Calculated properties

1. NbV2O6 in Cc: r2SCAN+U largest atomic moment 1.38 μB, magnetisation 0.33 T, lead of parallel spins over the best other order 6 meV per magnetic atom
2. CuSnP in Pca21: the learned potential PET-MAD, at its own relaxed structure and not DFT's volume in a learned potential, at its own relaxed structure 18.46 Å³ per atom, formation energy in a learned potential, at its own relaxed structures 0.080 eV per atom, energy above rivals in a learned potential, at its own relaxed structures 171 meV per atom
3. Ba5Ru2O9(O2) in C2/c: HSE06 computed band gap 2.71 eV
4. monoclinic ZrMo2O6 in P21/c, monoclinic: r2SCAN net magnetic moment 0.00 μB per atom
5. orthorhombic Ba3Cu2O5 in Cmcm, orthorhombic: r2SCAN formation energy -2.06 eV per atom
6. tetragonal Cs3AuSn4 (110) in P-4m2, tetragonal: r2SCAN surface energy 0.18 J/m²
7. rhombohedral NbMn3Ir5 in R3, rhombohedral: r2SCAN volume 14.4 Å³ per atom
8. YBiIn2O6 in Pmc21: r2SCAN+rVV10 net magnetic moment 0.00 μB per atom
9. rhombohedral ZnBeSiO4 in R3, rhombohedral: HSE06 computed least direct gap 6.12 eV, density 3.77 g/cm³, energy above competing phases 5 meV/atom
10. orthorhombic ThMnAl (301) in Imma, orthorhombic: r2SCAN surface energy 1.50 J/m²
11. Gd2GeO5 in P21/c: r2SCAN (remark: not an altermagnet, but too close in energy to one to be ranked) spin polarisation of a current along its best direction 0.00 %, largest altermagnetic splitting 0.00 eV, mean altermagnetic splitting 0.000 eV
12. KNa2Sb in Fm-3m, (110) surface: r2SCAN surface energy 0.41 J/m²
13. hexagonal MgHfS2 in P63/mmc, hexagonal: HSE06 with spin-orbit coupling excess of the least direct gap over the band gap by HSE06 with spin-orbit coupling 0.74 eV, narrowing of HSE06's band gap by spin-orbit coupling 0.02 eV
14. ScBO3 in Cmcm: derived from r2SCAN and from AFQMC on cohesion (with the RPA's size correction) cohesive energy by AFQMC per volume 0.663 eV/Å³
15. HfTi2CdC2 in P63/mmc: r2SCAN density 7.96 g/cm³, energy above competing phases 13 meV/atom, cohesive energy 6.12 eV/atom, states at Fermi level 0.34 per eV per atom
16. cubic Mg3VNiCu (100) in F-43m, cubic: r2SCAN surface energy 1.38 J/m²
17. Al3O5H in C2/m: the learned potential PET-MAD, at its own relaxed structure and not DFT's volume in a learned potential, at its own relaxed structure 8.57 Å³ per atom, formation energy in a learned potential, at its own relaxed structures -2.850 eV per atom, energy above rivals in a learned potential, at its own relaxed structures 98 meV per atom
18. monoclinic FeOsO4 in C2/m, monoclinic: r2SCAN+U formation energy -1.41 eV per atom
19. rhombohedral Si2Bi2Se in R-3m, rhombohedral: r2SCAN+rVV10 volume 26.4 Å³ per atom
20. TiGa2Sn2 in C2/m: r2SCAN computed band gap 0.00 eV
21. rhombohedral NaMnTe2 in R-3m, rhombohedral: r2SCAN volume 27.1 Å³ per atom
22. rhombohedral Ni3MoO6 in R-3, rhombohedral: r2SCAN+U net magnetic moment 0.00 μB per atom
23. hexagonal ZrO2 in P-62m, hexagonal: HSE06 computed least direct gap 3.22 eV, computed band gap with spin-orbit coupling 3.22 eV [observed: ZrO2 (monoclinic, P21/c): smallest direct gap = 5.3 eV (electron energy loss spectroscopy); ZrO2 (phase not stated): band gap = 5.8 eV (gate oxide)]
24. trigonal Os2FeAl in P-3m1, trigonal: r2SCAN formation energy -0.04 eV per atom
25. hexagonal Zr2Fe12P7 in P-6, hexagonal: r2SCAN formation energy -0.56 eV per atom
26. InSbO3 in R3m: r2SCAN+rVV10 net magnetic moment 0.00 μB per atom
27. orthorhombic Gd3Ni2Pb in Pnma, orthorhombic: PET-OMat, harmonic, on a structure that the potential relaxed and DFT didn't lowest optical phonon at Γ (negative if imaginary) by a learned potential 40 cm⁻¹, highest phonon at Γ without the LO shift by a learned potential 172 cm⁻¹, lowest phonon among the waves that double the cell (negative if imaginary) by a learned potential 24 cm⁻¹, most imaginary phonon (negative, or 0 if there is none) by a learned potential 0 cm⁻¹, top of the phonon spectrum by a learned potential 186 cm⁻¹, mean phonon frequency by a learned potential 96 cm⁻¹
28. rhombohedral ordered ScSe0.5S0.5 in R3m, rhombohedral: the RPA on formation and cohesion (on r2SCAN's orbitals) cohesive energy by the RPA 5.16 eV per atom, formation energy by the RPA -1.92 eV per atom
29. hexagonal TaB6 in P63/mmc, hexagonal: r2SCAN volume 7.9 Å³ per atom
30. orthorhombic AgTaS3 in Cmcm, orthorhombic: r2SCAN+rVV10 density 6.97 g/cm³, energy above competing phases -29 meV/atom, cohesive energy 4.96 eV/atom, states at Fermi level 0.02 per eV per atom [observed: AgTaS3 (phase not stated): density = 6.82 g/cm³ (orthorhombic, layered)]
31. rhombohedral LiCa3RuO6 in R-3c, rhombohedral: r2SCAN volume 11.9 Å³ per atom
32. CoTa2S6 in Pm: r2SCAN+rVV10 volume 18.8 Å³ per atom